Fe3BO6 [Pnma] was studied in r²SCAN+U, where its O₂ evolution overvoltage equals 1.04 V, its free energy change from *OH to *O equals 2.27 eV, its OH* binding free energy ΔG_OH equals 1.47 eV and its abs(ΔG_O* − ΔG_OH* − 1.6 eV) equals 0.67 eV.
Within r2SCAN meta-GGA, LaLuSi₂Se₆ [R3] is found to have an ion-clamped dielectric constant (r²SCAN) of 5.72.
Ta₁₃Fe₂ [Pnnm] was studied in r2SCAN meta-GGA, where its shear elastic modulus equals 77 GPa and its Young's modulus of elasticity equals 204 GPa.
Wadsley–Roth Nb₉O₂₁(PO₄) [I-4] was studied in r2SCAN meta-GGA, where its formation energy per atom equals -2.86 eV per atom.
Ni₂RuRe₃O₁₁F [Amm2] was studied in PBE0, where its site magnetic moment (max.) equals 1.68 μ_B and its magnetic polarization J equals 0.12 T.
Within r2SCAN meta-GGA, Pb₂TeO₆ [P312] is found to have a magnetization M of 0.00 μB per atom.
KMgAlH₆ [P-31c] was studied in r²SCANh, where its formation energy per atom equals -0.26 eV per atom.
Within r2SCAN meta-GGA, NbNi₆Al [P4/mmm] is found to have a formation energy per atom of -0.37 eV per atom.
Within r²SCAN+rVV10, Y₂HgSe₄ [Fd-3m] is found to have a bulk modulus B of 59 GPa.
Within r2SCAN meta-GGA, CmBN₂ [R-3c] is found to have a site magnetic moment (max.) of 6.47 μ_B, a magnetic polarization J of 0.00 T and an energy by which FM order is favored over the best competing order of -30 meV per magnetic atom.
LaAcAl₂O₆(110) surface [Fm-3m] was studied in r2SCAN meta-GGA, where its IP equals 6.21 eV.
Measurements on BAsO4 (P3121) find a volume of 10.25 Å³/atom (diffraction). quartz-type boron arsenate [P3₁21] was studied in r2SCAN meta-GGA, where its atomic volume equals 10.3 Å³ per atom.
Within r²SCAN+rVV10, CsAgZrS₃ [Cmcm] is found to have an atomic volume of 25.0 Å³ per atom.
Within r2SCAN meta-GGA, Hf₅Ge₃ [P6₃/mcm] is found to have a formation energy per atom of -0.74 eV per atom.
La₂BC(001) surface [P2₁/m] was studied in r2SCAN meta-GGA, where its E_surf equals 0.46 J/m².
TiPd₈ [I4/mmm] was studied in r2SCAN meta-GGA (remark: −2.05 eV on another face), where its E_ads of CO (r2SCAN) equals -1.78 eV.
Y₃Si₄ [Cmcm] was studied in r²SCAN+rVV10, where its formation energy per atom equals -0.78 eV per atom.
Within r2SCAN meta-GGA, Ni2GeSb [Pmma] is found to have a magnetization M of 0.00 μB per atom.
LiHg₂InS₄ [I-4] was studied in r²SCAN+rVV10, where its atomic volume equals 23.9 Å³ per atom.
TlCrReO₈ [P-3] was studied in r²SCAN+rVV10, where its mass density equals 5.38 g cm⁻³, its decomposition energy ΔEd (compound minus competing phases) equals 47 meV/atom and its E_coh per atom equals 4.83 eV per atom.
Within r2SCAN meta-GGA, Ta₂W₆CoAl [Cmmm] is found to have a formation energy per atom of -0.09 eV per atom.
When SrCO3 (strontianite, Pnma) is measured, the density is 3.8 g/cm³. calcite-type strontium carbonate was studied in HSE06 hybrid DFT, where its calculated smallest valence-to-conduction band separation at the same k-point equals 6.64 eV, its calculated band gap with SOC equals 6.50 eV, its mass density equals 3.38 g cm⁻³ and its decomposition energy ΔEd (compound minus competing phases) equals 29 meV/atom.
L12 Pt₃Cu [Pm-3m] was studied in r2SCAN meta-GGA, where its mean surface energy of the equilibrium morphology equals 1.78 J/m², its Wulff area fraction of the main facet family equals 57 %, its degree of flatness of the equilibrium particle shape equals 1, its elongation of the equilibrium crystal habit equals 1, its sphericity of the Wulff shape equals 0.93 and its 5 nm particle formation energy equals 0.068 eV per atom.
Within RPA on RPBE's orbitals, for r²SCAN+rVV10's lowest face, KNb₂AsS₂ [P-6m2] is found to have an E_surf (RPA) of 0.69 J/m².